DFT results

Al₄PAs₃ in Pmm2, in the Ga₄PAs₃ lattice / r2SCAN0 / calculated band gap: 2.84 eV
NiFePt₂Ca₄N₂ in I4/mmm, (001) in-plane biaxial strain of +0.8% / r2SCAN / total magnetic moment per atom: 0.20 Bohr magnetons per atom
H4SnNCl3 in R3, at 1.5 GPa / r2SCAN+D3(BJ) / frequency of the lowest Γ-point optical mode (negative values denote imaginary frequencies): 46.60 cm-1
Pb4SSe2Te in R3m / GFN1-xTB (tight binding) / V/N: 26.3 Å³/atom
RuHfI₆ in P3̄1m / LDA+SOC (remark: doubtful) / hole effective mass (harmonic mean over directions): 2.541 m_0
ScLa₃Se₄O₄ in C2 / r2SCAN / E_f: -2.74 eV per atom
Ca₄RbKCs₂Sb₄ in I4mm / SCAN (remark: doubtful) / conduction-band effective mass: 0.64 m_0
HgZn3S2Te2 in P3m1 / SG4 / modulus of rigidity (Hill average): 17.55 GPa / Hill-averaged Young's modulus: 47.54 GPa / C11: 77.13 GPa / C12: 41.73 GPa / C13: 36.57 GPa / C33: 109.6 GPa
hexagonal close-packed Mg / PBEsol / lattice parameter a: 3.169 Å / unit-cell parameter c: 5.171 Å / ρ_calc: 1.795 g/cm³ / mean distance to the closest neighbouring atom: 3.167 Å / mean Mg–neighbor distance (12 nearest neighbors): 3.168 Å [experiment: a = 3.2, c = 5.2 Å (hcp, 298 K), density 1.74 g/cm³ (HCP, 298 K)]
Zn₃Ba in P4/mmm / HSE06 (remark: doubtful) / mean magnitude of the group velocity on the Fermi surface: 5.530 10⁵ m/s
NaAsTe₂ in R3m / PBEsol (remark: doubtful) / εs: 52.1
BiSrBaAsO₆ in R3 / LC-ωPBE / calculated band gap: 7.81 eV
Se in C2/m, external pressure of 1 GPa / r2SCAN+D3(BJ) / V/N: 27.2 Å³/atom [experiment: Se (P21/c) at ambient pressure: volume 30.13 Å³/atom (diffraction)]
YRuZn2 in I4/mmm / PBEsol / C13: 98.58 GPa / C33: 149.5 GPa / C44: 56.75 GPa / Drude plasma energy ħω_p averaged over directions: 4.874 eV / intraband plasma frequency ωp (E ∥ ab): 5.173 eV / c-axis Drude plasma frequency: 4.213 eV
InSrClBr₂ in P2₁/m / r2SCAN0 / calculated band gap: 4.57 eV
Au₂CaP in Cm / PBEsol / E_f: -0.61 eV per atom
ZnTe in P6₃mc / PET-OMAD-S (machine-learned potential) / V/N: 28.0 Å³/atom [experiment: ZnTe (F-43m): volume 28.08 Å³/atom (diffraction)]
Ru₂SrGeAs in I4mm / optB86b-vdW / V/N: 19.1 Å³/atom
NiPdGe in P4/nmm, (110) in-plane biaxial strain of +1.5% / HSE06 / calculated band gap: 0.00 eV
PbSr₂ in Fm3̄m / SCAN / V/N: 43.1 Å³/atom [experiment: PbSr2 (Pnma): volume 38.47 Å³/atom (diffraction)]
Pd₅ScP in P4/mmm / SevenNet-l3i5 (machine-learned potential) / C44: 43.53 GPa / νH: 0.347 / polycrystalline longitudinal elastic wave velocity vl: 4.846 km/s / polycrystalline transverse sound velocity: 2.344 km/s / Debye temperature from elastic constants: 312.4 K
PdRh₂Zr in P4/mmm / r2SCAN-L / V/N: 15.7 Å³/atom
Sr₃BaNa₄As₄ in P4̄3m / PBEsol (remark: doubtful) / εs: 10.7
L12 CrNi3 in Pm-3m, +1% uniaxial strain along [001] / AM05+SOC / electronic density of states near the Fermi level (within about 0.2 eV): 1.208 states/eV per atom / largest local magnetic moment (spin contribution): 2.132 Bohr magnetons / maximum absolute local orbital moment: 0.014 Bohr magnetons
NbHfAlO₆ in P3̄1c / PBEsol / conduction-band effective mass: 1.03 m_0
CuScY in I4mm / r2SCAN / ρ_calc: 4.853 g/cm³ / mean distance to the closest neighbouring atom: 2.842 Å / lattice parameter a: 3.355 Å / unit-cell parameter c: 12.00 Å / average of the 12 shortest interatomic distances from the Cu site: 3.043 Å
Cd₅S₄Se in R3m, external pressure of 6 GPa / PET-OMat-S (machine-learned potential) / frequency of the lowest Γ-point optical mode (negative values denote imaginary frequencies): 20.53 cm-1
PtGe in R-3m / PET-OMAD-S (machine-learned potential) / E_f: -0.40 eV per atom [experiment: PtGe (Pnma): formation enthalpy -90.79 kJ/mol (direct synthesis calorimetry)]
NaF₃ in R3̄m / WC / calculated band gap: 2.13 eV
AlMgCa in Imma / HSE06 / frequency of the lowest Γ-point optical mode (negative values denote imaginary frequencies): 129.1 cm-1
Pb₆S₃Se₂Te in P3m1 / r2SCAN+rVV10 (remark: doubtful) / conduction-band effective mass: 0.36 m_0
Ni₂ZrMg in P4/mmm / GAM / ρ0λ averaged over transport directions: 9.156 10⁻¹⁶ Ω m² / product of resistivity and electron mean free path in the ab plane: 9.938 10⁻¹⁶ Ω m² / ρλ figure of merit for c-axis transport: 7.911 10⁻¹⁶ Ω m² / νH: 0.285 / polycrystalline longitudinal elastic wave velocity vl: 5.086 km/s / polycrystalline transverse sound velocity: 2.789 km/s